Computed values

Rh₅TlAl₄ [No. 123] (sheared by +2.4% between the [100] and [001] axes) was studied in r2SCAN meta-GGA, where its mean nearest-neighbor separation equals 2.578 Å, its shortest Tl nearest-neighbour distance equals 2.873 Å and its largest Tl–ligand distance in the first coordination shell equals 3.030 Å.

MnTe2 [C2/m] was studied in PBEsol+DMFT, where its calculated band-gap energy equals 0.00 eV.

Within MACE-MPA-0 (machine-learned potential), Zr₃PtNiAgAl₃ [No. 174] is found to have a volume per atom of 17.6 Å³/atom.

Cr2NiAu [P4/mmm] was studied in HSE06 hybrid DFT, where its net magnetization equals 0.22 μB/atom.

HfPt₂Se₃Te₃ [No. 8] was studied in MS1 (remark: doubtful: it includes the strain energy of another functional's geometry), where its ΔH_f equals -0.56 eV per atom.

LiLa₂AgO₂Se₂ [No. 115] (in the unit cell of LiLa₂AgO₂S₂) was studied in HSE06 hybrid DFT, where its calculated band-gap energy equals 3.24 eV.

Within DFT-LDA, K₂BiRuO₆ [No. 225] is found to have a calculated band-gap energy of 0.00 eV.

ZrPt₂Cu [No. 139] was studied in DFT (PBEsol), where its N(E) within ~0.2 eV of E_F equals 0.389 states/eV per atom and its avg. Fermi velocity v_F equals 5.521 10⁵ m/s.

Within MACE-MPA-0 (machine-learned potential), UPdSb [No. 194] is found to have a volume per atom of 20.8 Å³/atom.

Within PET-OMat-S (machine-learned potential), SrRh₄P₃ [No. 123] is found to have a volume per atom of 16.9 Å³/atom.

Within DFT (PBEsol), Ni₇Ag₂ [No. 189] is found to have a volume per atom of 12.0 Å³/atom.

Within r2SCAN+rVV10, GeSb₆S₁₀ [No. 166] (at 1 GPa) is found to have a unit-cell parameter a of 3.860 Å, a cell length c of 91.51 Å, a mass density of 4.741 g cm⁻³, a mean nearest-neighbor separation of 2.683 Å, a shortest Ge nearest-neighbour distance of 2.692 Å and a largest Ge–ligand distance in the first coordination shell of 2.692 Å.

Ag₂PbSiO₄ [No. 187] was studied in DFT (PBEsol), where its volume per atom equals 15.2 Å³/atom.

In experiments on CrVO4 (Cmcm), the optical gap is 2.62 eV (from a Tauc plot for direct transitions, at room temperature, by optical absorption, on a pressed polycrystalline pellet). Within GW (G₀W₀@r2SCAN), CrVO₄ [No. 12] (in the unit cell of NiVO₄) is found to have a calculated band-gap energy of 1.54 eV.

LiSr2CuO4 [P4/mmm] (on the lattice of LiSr2AgO4) was studied in DFT (PBEsol) (remark: doubtful), where its calculated minimum vertical band gap equals 0.621 eV.

C9H4Cl3IO [P-1] (at 6 GPa) was studied in DFT-LDA, where its hole effective mass (harmonic mean over directions) equals 2.009 m₀.